Calculated properties

Calculations on Ga2Si2O7 (space group C2/m, No. 12) with r²SCAN (remark: without LO-TO splitting) yield a highest optical phonon frequency at Γ of 1234 1/cm.
With r²SCAN+rVV10, we obtain for ScPSe2S2 (space group P-1, No. 2) (T = 300 K) a lattice thermal conductivity κ_L of an individual 100 nm crystallite along the a axis of 2.3 W m-1 K-1, a lattice contribution to the thermal conductivity along b within one grain of size 100 nm of 1.7 W m-1 K-1 and a lattice thermal conductivity along the c axis within a single 100 nm grain of 0.53 W m-1 K-1.
With r²SCAN, we obtain for half-Heusler TiNiGe (space group F-43m, No. 216) a square root of the per-axis mean-square displacement (MSD) of Ti at 298 K of 0.062 Å, a square root of the per-axis mean-square displacement (MSD) of Ni at 298 K of 0.062 Å and a square root of the per-axis mean-square displacement (MSD) of Ge at 298 K of 0.063 Å.
With r²SCAN, we obtain for hexagonal lithium cadmium borate (T = 300 K) an upper cut-off frequency enclosing 50% of the integrated spectral thermal conductivity κ(ω) for 100 nm grains of 66 1/cm and an upper cut-off frequency enclosing 90% of the integrated spectral thermal conductivity κ(ω) for 100 nm grains of 241 1/cm.
Calculations on negative charge carriers (e⁻) in SrPS4 (space group P-1, No. 2) with HSE06+SOC yield a 900 K Seebeck coefficient when doped to 1e+18 carriers per cubic centimeter of -748 μV/K, a 900 K Seebeck coefficient when doped to 1e+19 carriers per cubic centimeter of -549 μV/K, a 900 K Seebeck coefficient when doped to 1e+20 carriers per cubic centimeter of -350 μV/K and a 900 K Seebeck coefficient when doped to 1e+21 carriers per cubic centimeter of -148 μV/K.
With r²SCAN, we obtain for Y2ZnS4 (space group Pnma) (at 600 K) a phonon frequency below which 50% of the heat is carried of 39 1/cm and a phonon frequency below which 90% of the heat is carried of 108 1/cm.
Calculations on beta-osmium tetraphosphide (space group P-1, No. 2) (T = 600 K) with r²SCAN yield a phononic part of the thermal conductivity for heat flow along the crystallographic a axis of 12 W m-1 K-1, a κ_ph ∥ b of 12 W m-1 K-1 and a LTC along the c-axis of 12 W m-1 K-1.
With r²SCAN, we obtain for nickel monosilicide (space group Pmmn, No. 59) a Drude plasma frequency of 5.1 eV, an rms Fermi velocity of 0.67 ×10⁶ m/s, a spin-summed density of states at the Fermi energy of 0.25 per eV per atom, an electron–phonon mass-enhancement parameter λ of 0.21, a λ_tr of 0.25 and a phonon energy at which the cumulative transport electron-phonon coupling reaches half its total of 21 meV. In the lab, NiSi (Pnma) shows a plasma energy of 3.8 eV (Drude fit to optical constants).
Calculations on Ni3VO4(AsO4) (space group C2/m, No. 12) with r²SCAN+U and HSE06 yield a ν of the strongest IR band of 787 1/cm, a band strength A of the most intense IR absorption of 1606 km/mol, a total IR intensity of 8886 km/mol and a highest infrared-active longitudinal optical mode frequency of 924 1/cm.
With r²SCAN+U, we obtain for brannerite-type MnV2O6 (space group C2/m) (at 600 K) a phononic part of the thermal conductivity for heat flow along the crystallographic a axis of 2.1 W m-1 K-1, a κ_ph ∥ b of 3.8 W m-1 K-1 and a LTC along the c-axis of 2.0 W m-1 K-1.
With r²SCAN, we obtain for Zn2MnAl3S8 (space group R-3m, No. 166) (remark: without LO-TO splitting) a highest optical phonon frequency at Γ of 429 1/cm.
Calculations on Dion–Jacobson layered perovskite CsLaNb2O7 with r²SCAN yield a highest infrared-active longitudinal optical mode frequency of 926 1/cm.
Calculations on γ-lithium metaborate (T = 300 K) with r²SCAN yield a phononic part of the thermal conductivity for heat flow along the crystallographic a axis of 35 W m-1 K-1, a κ_ph ∥ b of 35 W m-1 K-1 and a LTC along the c-axis of 38 W m-1 K-1.
With r²SCAN+SOC, we obtain for holes in the valence band of Bi2ZnZrO6 (space group R3, No. 146) a maximum power factor divided by relaxation time at 300 K of 36 ×10¹⁰ W/(m K² s), a maximum power factor divided by relaxation time at 600 K of 44 ×10¹⁰ W/(m K² s) and a maximum power factor divided by relaxation time at 900 K of 42 ×10¹⁰ W/(m K² s).
Calculations on lambda-neodymium orthoborate (T = 300 K) with r²SCAN yield a median free path ℓ of the phonons that carry heat of 19 nm, a v_median of heat-carrying phonons of 3.0 km s⁻¹ and a median relaxation time τ of the heat carriers of 5.4 ps.
Calculations on Ba2Cu2CoO2S2 (space group I4/mmm) with r²SCAN yield a square root of the per-axis mean-square displacement (MSD) of Ba at 0 K of 0.036 Å, a square root of the per-axis mean-square displacement (MSD) of Cu at 0 K of 0.058 Å, a square root of the per-axis mean-square displacement (MSD) of Co at 0 K of 0.042 Å, a square root of the per-axis mean-square displacement (MSD) of O at 0 K of 0.063 Å and a square root of the per-axis mean-square displacement (MSD) of S at 0 K of 0.053 Å.